| formula | symmetry | case | functional | remark | result | expt. |
|---|---|---|---|---|---|---|
| β-HfMo2O8 | C2/c | V substituting for Mo, 1 in 8 | DFT (PBEsol) | - | substitutional energy 1.18 eV | - |
| CsCdTlCl6 | P312 | (11-20) surface, 10.2 Å film | DFT (PBEsol) | - | CBM depth below vacuum 5.21 eV | - |
| monoclinic Cu2HfS2Se | C2/m | - | DFT (PBEsol) | - | transverse sound velocity v_t of the polycrystalline aggregate 1.899 km s⁻¹; Debye temperature from elastic constants 236.2 K | - |
| rhombohedral AlAu4MgZn2 | R-3m | (10-10) surface plane, 6.5 Å slab | DFT (r2SCAN) | - | DOS within ~0.2 eV of E_F 0.342 states/eV per atom | - |
| tetragonal PtRh2Ru | I4/mmm | (100) surface plane, 9.5 Å slab | HISS+SOC | - | DOS within ~0.2 eV of E_F 0.840 states/eV per atom | - |
| tetragonal InRh2U2 | P4/mbm | neutral vacant indium site, 30 atoms per supercell | DFT (PBEsol) | - | DOS within ~0.4 eV of E_F 2.329 states/eV per atom; electron spin polarization in an energy window around E_F 50.42 %; total spin magnetic moment of the cell 17.42 μ_B; largest on-site spin moment 1.320 μ_B | - |
| rhombohedral Bi2MnO6Zn | R3 | neutral zinc-on-bismuth antisite (site 1 of 2), 30 atoms per supercell | DFT (r2SCAN) | - | calculated energy gap between occupied and unoccupied states 0.337 eV | - |
| monoclinic Ba3LaO4 | C2/m | (010) surface plane, 3.8 Å slab | r²SCAN+D3(BJ)-ATM | - | electron work function 2.25 eV | - |
| CuZrBr6 | C2 | neutral H interstitial, 32-atom cell | DFT-LDA | doubtful: the moment doesn't fit the electron count, so bands are partly filled on this k-mesh | total spin magnetic moment of the cell 2.466 μ_B; largest on-site spin moment 0.340 μ_B | - |
| monoclinic AlO4W | P2_1/c | (010) surface plane, 9.0 Å slab | PET-MAD-S 1.6 (machine-learned potential) | - | surface energy γ 1.23 J/m^2 | - |
| Y2Ni2Cu3 | C2/m | - | SevenNet-l3i5 (machine-learned potential) | - | mean atomic volume 16.4 Å3/atom | - |
| trigonal AlPSSi | P3m1 | nanosheet, 2L | PBEsol+D3(BJ) | - | effective mass of electrons 0.72 m0 | - |
| hexagonal Ba3O9Ru2Zr | P6_3/mmc | neutral vacant barium site (site 1 of 2), relative to the pure elements, supercell of 30 atoms | PET-OMAD-S (machine-learned potential) | - | formation energy 5.66 eV | - |
| Mg2Zn3S4Se | I-4m2 | P substituting for S (next to 4 Zn), 1 in 12 | r²SCAN+D3(BJ)-ATM | - | total spin magnetic moment of the cell 1 μ_B; largest on-site spin moment 0.332 μ_B | - |
| TaNbW2 | F-43m | - | hybrid DFT (HSE06) | - | DOS within ~0.4 eV of E_F 0.608 states/eV per atom | - |
| Y3PtIn3Sn2 | P-62m | (10-10) surface, 19.5 Å film | hybrid DFT (HSE06) | - | DOS within ~0.2 eV of E_F 0.321 states/eV per atom | - |
| CaAuAs | P31m | neutral Au vacancy, 27-atom cell, from the pure elements | optPBE-vdW | doubtful: it includes the strain energy of another functional's geometry | formation energy 0.35 eV | - |
| tetragonal CeRh2Sn2 | P4/nmm | (100) surface plane, 6.6 Å slab | DFT (PBEsol) | - | average nearest-neighbour interatomic distance 2.628 Å; z_max − z_min of the slab's atomic positions 4.872 Å; minimum distance between any two atoms 2.529 Å | - |
| tetragonal HfTi2Zn3 | P4/mmm | - | DFT (PBEsol) | - | stiffness matrix element C44 98.94 GPa; ν_H 0.318 | - |
| rhombohedral GaNiO3 | R-3 | (001) surface plane, 8.8 Å slab | HSE03 | - | CBM depth below vacuum 4.92 eV | - |
| tetragonal Au2CuTa | P4/mmm | (110) surface plane, 6.2 Å slab | hybrid DFT (HSE06) | doubtful: it includes the strain energy of another functional's geometry | surface energy γ 1.64 J/m^2 | - |
| FeCo4 | - | (0001) film, about 8 Å thick ({111} on the underlying cubic axes), with Ni for the outermost Co | DFT (r2SCAN) | - | calculated band gap E_g 0.00 eV | - |
| SrSnO2 | Pmmn | - | DFT (PBEsol) | - | formation energy from the elements -2.06 eV atom⁻¹ | - |
| tetragonal BaIn6Zn | P4/mmm | neutral vacant barium site, relative to the pure elements, supercell of 32 atoms | hybrid DFT (HSE06) | doubtful: it includes the strain energy of another functional's geometry | formation energy 2.81 eV | - |
| stibnite antimony sulfide | Pnma | hafnium atom occupying an antimony lattice site (3-fold site), 1 in every 16 substituted | PET-OMat-S+D3(BJ) (machine-learned potential) | - | substitutional energy -3.15 eV | - |
| trigonal Hf2Se10Sn2Zr | P-3m1 | neutral vacant selenium site (site 4 of 5), 45 atoms per supercell | r²SCAN+D3(BJ) | - | average outward displacement of the defect's nearest neighbors 0.354 Å; largest displacement magnitude among host-lattice atoms 0.374 Å | - |
| orthorhombic AgAu3 | Cmmm | lithium atom occupying a silver lattice site, 1 in every 8 substituted | DFT-LDA | - | DOS within ~0.4 eV of E_F 0.270 states/eV per atom | - |
| monoclinic HfNb2S8Zr | C2/m | bromine atom occupying a sulfur lattice site (site 1 of 4), 1 in every 16 substituted | rVV10 | - | substitutional energy -0.58 eV | - |
| TiMo2Si2C5 | R3m | neutral Si vacancy (site 1 of 2), 40-atom cell, from the pure elements | hybrid DFT (HSE06) | doubtful: it includes the strain energy of another functional's geometry | formation energy 6.00 eV | - |
| wolframite-type magnesium molybdate | P2/c | germanium atom occupying an oxygen lattice site (next to 1 Mg and 2 Mo), 1 in every 16 substituted | HSE12 | - | calculated largest gap near E_F 2.168 eV; calculated energy gap between occupied and unoccupied states 2.168 eV; total spin magnetic moment of the cell 2 μ_B; largest on-site spin moment 0.893 μ_B | undoped MgMoO4 (C2/m): band gap 4.97 eV (single crystal, optical absorption edge) |
| tetragonal Pd6TaZn | P4/mmm | - | DFT (r2SCAN) | - | DOS within ~0.4 eV of E_F 0.426 states/eV per atom | - |
| SrAu2In | R-3m | Pb substituting for In, 1 in 8 | PET-MAD-S 1.6 (machine-learned potential) | - | substitutional energy 0.53 eV | - |